DFT results

With PET-MAD-S 1.6+D3(BJ) (machine-learned potential), we obtain for a sheet of Hf3TiS5Se3 (space group Cm) (1 layer) (remark: doubtful) a formation enthalpy of -1.60 eV atom⁻¹. Experiment gives ZnSiO3 (phase not stated) a formation enthalpy of -306.95 kcal/mol (298 K). With HSE06, we obtain for orthorhombic ZnSiO3 (space group Pnc2) a formation enthalpy of -2.09 eV atom⁻¹. With PBEsol, we obtain for Sc8MgZn3Ga4 (space group Pm-3m) a formation enthalpy of -0.50 eV atom⁻¹. Calculations on monoclinic CoB2O4 (space group C2/c) with PBEsol (remark: not the ground state) yield a formation enthalpy of -1.96 eV atom⁻¹. With PET-OMAD-S+D3(BJ) (machine-learned potential), we obtain for orthorhombic ordered LaPSe0.5S0.5 (space group Pnma) a formation enthalpy of -1.53 eV atom⁻¹. Calculations on rhombohedral ordered Hf2Al0.25Ga0.75N (space group R-3m) with SCAN+rVV10 (remark: doubtful: it includes the strain energy of another functional's geometry) yield a formation enthalpy of -1.22 eV atom⁻¹. With PBEsol, we obtain for AgTeSe4 (space group P2/c) a formation enthalpy of 0.08 eV atom⁻¹. With PBEsol, we obtain for BaSrCa2Zr2Ti2O12 (space group R3m) a formation enthalpy of -3.28 eV atom⁻¹. Calculations on Hg2SnGeP4 (space group I-4) with r2SCAN yield a formation enthalpy of 0.00 eV atom⁻¹. With r2SCAN, we obtain for La3BiIn4O12 (space group Pm) a formation enthalpy of -2.52 eV atom⁻¹. Calculations on an atomically thin sheet of monoclinic CaPb2Br6 (space group C2/m) (layer number N = 1) with LDA (remark: doubtful: it includes the strain energy of another functional's geometry) yield a formation enthalpy of -1.51 eV atom⁻¹. With PBEsol, we obtain for monoclinic Ta2Pd4Ag3 (space group C2/m) a formation enthalpy of -0.19 eV atom⁻¹. With HSE06, we obtain for Ba8Ca (space group I4/mmm) (remark: doubtful: it includes the strain energy of another functional's geometry) a formation enthalpy of 0.02 eV atom⁻¹. Calculations on HfZr3Ni4Ga2Sb2 (space group C2) with SevenNet-l3i5 (machine-learned potential) yield a formation enthalpy of -0.67 eV atom⁻¹. Calculations on tetragonal ordered Hf0.25Zr0.75IrSb (space group P-42m) with HSE06 yield a formation enthalpy of -0.89 eV atom⁻¹. Calculations on trigonal Y2CF2 (space group P-3m1) with HSE06 yield a formation enthalpy of -2.61 eV atom⁻¹. Experiment gives Ag2MoO4 (Fd-3m) a formation enthalpy of -840.9 kJ/mol, or -1.245 eV per atom. With HSE06, we obtain for beta-Ag2MoO4 a formation enthalpy of -1.22 eV atom⁻¹. Calculations on orthorhombic Co4NiAg3 (space group Cmmm) with N12 yield a formation enthalpy of 0.40 eV atom⁻¹. With LDA, we obtain for orthorhombic ordered Sr0.5Ca0.5PdO3 (space group Amm2) a formation enthalpy of -1.81 eV atom⁻¹. Calculations on tetragonal K3InBr4 (space group I4/mmm) with LDA (remark: doubtful: it includes the strain energy of another functional's geometry) yield a formation enthalpy of -1.75 eV atom⁻¹. Calculations on La2Au4CuGa3 (space group P-4m2) with r2SCAN yield a formation enthalpy of -0.68 eV atom⁻¹. With r2SCAN+rVV10, we obtain for L12 VPd3 a formation enthalpy of -0.26 eV atom⁻¹. Calculations on monoclinic ordered In0.75Ga0.25Te0.25Se0.75 (space group Pm) with r2SCAN+D3(BJ) yield a formation enthalpy of -0.57 eV atom⁻¹. Calculations on tetragonal OsAl2B2 (space group P4/mbm) with r2SCAN yield a formation enthalpy of -0.27 eV atom⁻¹. Calculations on Cs4CrS4 (space group I-42m) with HSE06 yield a formation enthalpy of -1.08 eV atom⁻¹. With r2SCAN-L, we obtain for orthorhombic TaRh2 (space group Pnma) (remark: doubtful: it includes the strain energy of another functional's geometry) a formation enthalpy of -0.55 eV atom⁻¹. With AM05, we obtain for trigonal Ru3Co7Cu4 (space group P3m1) (remark: doubtful: it includes the strain energy of another functional's geometry) a formation enthalpy of 0.14 eV atom⁻¹. With WC, we obtain for tetragonal Zr2Pt2AlBi (space group I-42d) (remark: doubtful: it includes the strain energy of another functional's geometry) a formation enthalpy of -0.92 eV atom⁻¹. With PBEsol, we obtain for cubic Ti5V3Cr16 (space group P-43m) a formation enthalpy of -0.07 eV atom⁻¹. Calculations on RbKSe5 (space group Cm) with rev-vdW-DF2 (remark: doubtful: it includes the strain energy of another functional's geometry) yield a formation enthalpy of -0.60 eV atom⁻¹. Calculations on rhombohedral Pt6Ga8Ge (space group R-3) with r2SCAN+SOC (remark: doubtful: it includes the strain energy of another functional's geometry) yield a formation enthalpy of -0.56 eV atom⁻¹. Calculations on Cu2CdGeSe3S (space group Cm) with HSE06 (remark: doubtful: it includes the strain energy of another functional's geometry) yield a formation enthalpy of -0.48 eV atom⁻¹.